Calculated properties

RuMo5Al2 in P-4m2 / SevenNet-0 (machine-learned potential) / softest optical mode frequency at q = 0 (negative if unstable) 114.4 cm^-1
AlBP<sub>2</sub> in P3m1, no. 156, at p = 3 GPa / HSE12 / calculated band gap E<sub>g</sub> 1.28 eV
CuC<sub>2</sub>N<sub>2</sub>S<sub>2</sub> in P-1, no. 2 / r²SCAN+rVV10 / V/N 16.7 Å³/atom [experiment: volume = 17.25 Å³/atom (300 K, diffraction)]
Hf<sub>2</sub>Ti<sub>2</sub>AsSb in I4mm, no. 107 / r2SCAN / average DOS within approximately ±0.4 eV of the Fermi level 0.567 states/eV per atom / frequency of the highest optical mode at Γ in the computed cell 334.9 cm^-1
Zr<sub>4</sub>S<sub>2</sub>Se<sub>5</sub>Te in P3m1, no. 156 / rVV10 / softest optical mode frequency at q = 0 (negative if unstable) 17.18 cm^-1
Cs<sub>3</sub>CuF<sub>6</sub> (cesium copper fluoride) in P-1, no. 2, at p = 4 GPa / PBEsol / calculated band gap E<sub>g</sub> 0.90 eV
Zr<sub>3</sub>NbSi<sub>4</sub> (zirconium niobium silicide) in Pm, no. 6 / r2SCAN / average DOS within approximately ±0.2 eV of the Fermi level 0.391 states/eV per atom
tetragonal scheelite BiVO<sub>4</sub>, biaxially strained by +2% in the (001) plane / SG4 / ΔE vs. the undeformed cell 6.238 meV per atom / ⟨σ<sub>∥</sub>⟩ (tension positive) 4.072 GPa
Ta<sub>2</sub>Se<sub>3</sub> (tantalum selenide) in P2<sub>1</sub>/m, no. 11, biaxially strained by -1% in the (010) plane / PET-OMat-S (machine-learned potential) / V/N 20.2 Å³/atom
ordered Nb<sub>0.5</sub>Ta<sub>0.5</sub>W<sub>2</sub> in Cmmm, no. 65 / PBEsol / electrical resistivity at 300 K 3.6 uOhm cm
Sc<sub>3</sub>In<sub>2</sub>Al<sub>2</sub>N<sub>7</sub> (scandium indium aluminum nitride) in R-3m, no. 166, biaxially strained by +1% in the (0001) plane / PBEsol (remark: without LO-TO splitting) / ω<sub>max</sub>(Γ) 675 cm^-1
Cu2ZnSiS2Te2 in C2 / HSE06 / minimum first-shell distance around Si 2.168 Å / longest Si–neighbour distance in the first coordination sphere 2.168 Å
BaLaS<sub>2</sub>F in P4/nmm, no. 129, biaxially strained by +1% in the (100) plane / HSE06 / V/N 26.5 Å³/atom
AuAsCO in P2<sub>1</sub>/m, no. 11, keeping the AgAsCO lattice / rVV10 (remark: without LO-TO splitting) / ω<sub>max</sub>(Γ) 1899 cm^-1
GaAl<sub>2</sub>BSb<sub>4</sub> in Pm, no. 6 / LDA / V/N 25.4 Å³/atom
AlNiCu in P4mm / HSE06 / calculated band gap E<sub>g</sub> 0.00 eV